Compound; Symmetry; System; experimental value; Method; Remark; Result
GaBAs2; R3m; neutral As-on-B antisite, 28-atom cell; -; HSE06@PBE; -; "calculated widest gap near the Fermi level 1.053 eV; calculated gap between filled and empty levels 1.053 eV"
wurtzite CdS; -; S-site Se, 1 in every 18 substituted; undoped CdS (greenockite, P63mc): band gap 2.4 eV; PBE+D3(BJ); -; "calculated widest gap near the Fermi level 1.379 eV; calculated gap between filled and empty levels 1.379 eV"
AuAlAsBr; Cc; Al-site Ga, 1 in every 8 substituted; -; HSE03; -; "calculated widest gap near the Fermi level 1.949 eV; calculated gap between filled and empty levels 1.949 eV"
MgBe3O4; Cm; neutral Be-site vacancy (site 3 of 3), 32-atom simulation cell; -; HSE06@PBE; -; "calculated widest gap near the Fermi level 4.114 eV; calculated gap between filled and empty levels 1.458 eV; net spin moment of the cell 2 μB; largest spin moment on one atom 0.342 μB"
rutile GeO2; P42/mnm; Ge-site B, 1 in every 8 substituted; undoped GeO2 (rutile, P42/mnm): band gap 4.68 eV (10 K, optical absorption); PBEsol; doubtful: the moment doesn't fit the electron count, so bands are partly filled on this k-mesh; "calculated widest gap near the Fermi level 1.815 eV; calculated gap between filled and empty levels 0.000 eV"
SnSi2; I-4m2; Sn-site Bi, 1 in every 10 substituted; -; RPBE; -; "calculated widest gap near the Fermi level 0.338 eV; calculated gap between filled and empty levels 0.000 eV"
YLuTa2O8; C2; neutral Ta interstitial, 24-atom cell; -; PBEsol; -; "calculated widest gap near the Fermi level 2.436 eV; calculated gap between filled and empty levels 0.144 eV"
MoSTe; -; Br substituting for Te in a sheet, 1 in 12; -; HSE06; -; "calculated widest gap near the Fermi level 1.037 eV; largest spin moment on one atom 0.196 μB"
hexagonal CsMgCl3; P63/mmc; neutral Cs-site vacancy, 30-atom simulation cell; undoped CsMgCl3 (P63/mmc): band gap 8.5 eV; r²SCAN; doubtful: the moment doesn't fit the electron count, so bands are partly filled on this k-mesh; "calculated widest gap near the Fermi level 5.963 eV; calculated gap between filled and empty levels 0.000 eV"
Zr2S3Se; P3m1; S-site I (site 1 of 3), 1 in every 12 substituted; -; PBE; -; "calculated widest gap near the Fermi level 0.220 eV; calculated gap between filled and empty levels 0.000 eV"
β-Si3N4; P63/m; N-site C (site 1 of 2), 1 in every 16 substituted; undoped Si3N4 (amorphous): band gap 5.0 eV (approximate value); revTPSS; -; "calculated widest gap near the Fermi level 2.371 eV; calculated gap between filled and empty levels 0.620 eV"
Na3VO4; I-42m; -; -; PBE; -; "calculated widest gap near the Fermi level 3.892 eV; calculated gap between filled and empty levels 3.892 eV"